Computed values

Calculations on LaCo2AsN (Cmcm) with r²SCAN yield a bulk modulus K of 139 GPa.
Calculations on rhombohedral LaPaO4(01-12) surface (R-3m) with r²SCAN yield an E_vac − E_VBM of 6.22 eV.
With r2SCAN+rVV10, we obtain for tetragonal Na2Zn7Sn2As8 (P42/nmc) a crystal density of 5.33 g cm⁻³, a formation energy with respect to competing phases of 15 meV per atom and an atomization energy per atom of 2.71 eV atom⁻¹.
Calculations on cubic Bi12TaO20 (I23) with r2SCAN+rVV10 yield an E_f of -1.50 eV atom⁻¹.
Calculations on tetragonal PbZn31Te32 (P-4m2) with r2SCAN+rVV10 yield an E_f of -0.51 eV atom⁻¹.
With r²SCAN, we obtain for the (110) surface of ZnTe (F-43m) an E_vac − E_VBM of 5.40 eV. In the lab, the (110) surface of ZnTe (F-43m) shows an ionisation energy of 5.76 eV ((110) face).
With GGA-PBEsol, we obtain for orthorhombic Th2RhCu2(101) surface (Cmcm) a work function φ of 3.46 eV.
With r²SCAN, we obtain for the point defect H_i in orthorhombic HfTaMo2C4 (Pnnm) a binding energy of a single interstitial H atom of -2.00 eV, a relaxation volume of one H interstitial of 2.6 Å3 and a net spin moment change of the simulation cell after inserting one hydrogen atom of 0.00 μB.
With HSE, we obtain for rhombohedral NiTiW3O12 (R-3) (remark: the magnetic order is undecided) a largest local moment of 1.75 μB and a magnetization of 0.08 T.
With r²SCAN, we obtain for monoclinic AuVO4 (C2/c) an average volume per atom of 12.4 Å³ per atom.
With r²SCAN, we obtain for the point defect V_Cd^0 in monoclinic CdAl2SiP4 (Pc) a total magnetic moment change ΔM upon vacancy formation of 1.44 μB.
Calculations on orthorhombic LuB (Cmcm) with r²SCAN yield an average volume per atom of 16.6 Å³ per atom.
With r²SCAN, we obtain for tetragonal Y9AcN10 (P4/nmm) a magnetic moment per atom of 0.00 Bohr magnetons per atom.
With r2SCAN+U, we obtain for Mg4NiO5 (P2/m) a magnetic moment per atom of 0.00 Bohr magnetons per atom.
With r²SCAN, we obtain for Cu6Zn7Al4Se16 (I-43m) an E_f of -0.69 eV atom⁻¹.
With r²SCAN, we obtain for monoclinic Lu7ThV8O24 (Pm) (remark: the magnetic order is undecided) a magnetic moment per atom of 0.02 Bohr magnetons per atom.
Calculations on Al3SbTe2Se (Pca21) with r2SCAN+rVV10 yield a crystal density of 4.24 g cm⁻³ and an atomization energy per atom of 3.63 eV atom⁻¹.
Calculations on YHf6N9 (R-3) with GGA-PBEsol yield an E_f of -1.71 eV atom⁻¹.
With r²SCAN, we obtain for tetragonal Na3AgAl4O8(100) surface (P-4) a γ_surf of 1.57 J/m2.
With r²SCAN, we obtain for tetragonal In2P3N7 (P-421m) (element: N) an average N 1s screening shift of 1.26 eV.
Calculations on tetragonal ScZr3C4 (I4/mmm) with r²SCAN yield an average volume per atom of 13.0 Å³ per atom.
With r²SCAN, we obtain for monoclinic K2SnCl3F (Cc) a bulk modulus K of 18 GPa.
Calculations on triclinic Hf6Mn7Cd8 (P-1) with r²SCAN yield a crystal density of 9.93 g cm⁻³, a formation energy with respect to competing phases of 78 meV per atom, an atomization energy per atom of 3.34 eV atom⁻¹ and a DOS(EF) of 0.54 per eV per atom.
With r2SCAN+rVV10, we obtain for orthorhombic SrPdO3 (Pbca) a crystal density of 6.02 g cm⁻³, a formation energy with respect to competing phases of -16 meV per atom and an atomization energy per atom of 4.68 eV atom⁻¹.
Calculations on monoclinic Li3CuAl4Si8O24 (P2) with r²SCAN yield a crystal density of 3.39 g cm⁻³, a formation energy with respect to competing phases of 32 meV per atom and an atomization energy per atom of 6.14 eV atom⁻¹.
Calculations on monoclinic Lu5MgHf2N8(001) surface (C2/m) with the study of adsorption in HSE06+D4 (starting from r2SCAN's structures) yield an O adsorption energy (HSE06+D4) of -0.22 eV.
Calculations on Cu2CdSnTe2S2 (Fmm2) with r2SCAN+rVV10 yield a crystal density of 5.61 g cm⁻³, a formation energy with respect to competing phases of 58 meV per atom and an atomization energy per atom of 3.37 eV atom⁻¹.
Calculations on cubic Dy3Rh4Ge13(100) surface (Pm-3n) with r²SCAN yield a γ_surf of 1.08 J/m2.
Calculations on the point defect N_O in monoclinic KTl3(SeO3)2 (C2/m) with the study of a defect (r2SCAN, along one configuration coordinate) yield a HR factor of the defect of 15.3 and an acceptor-related photoluminescence bandwidth (room temperature) of 0.52 eV.
Calculations on the point defect V_Pt^0 in tetragonal YPt5Al (P4/mmm) with r²SCAN yield a total magnetic moment change ΔM upon vacancy formation of 0.00 μB.
With r²SCAN, we obtain for cubic In2Ru2O7(110) surface (Fd-3m) an E_vac − E_VBM of 4.87 eV.
Calculations on monoclinic Y2GeO5 (C2/c) (carriers: electrons) with HSE yield a HSE06 conduction-band effective mass in the light-mass direction of 0.44 m_e, a HSE06 electron effective mass along the heaviest direction of 0.51 m_e, an assured DOS mass md* for electrons from HSE06 of 0.47 m_e, a Nv*K* (electrons, HSE06) of 1, an assured electron complexity factor (HSE06) of 1 and a HSE06 minimum direct CB1–CB2 splitting near the CBM of 1.16 eV.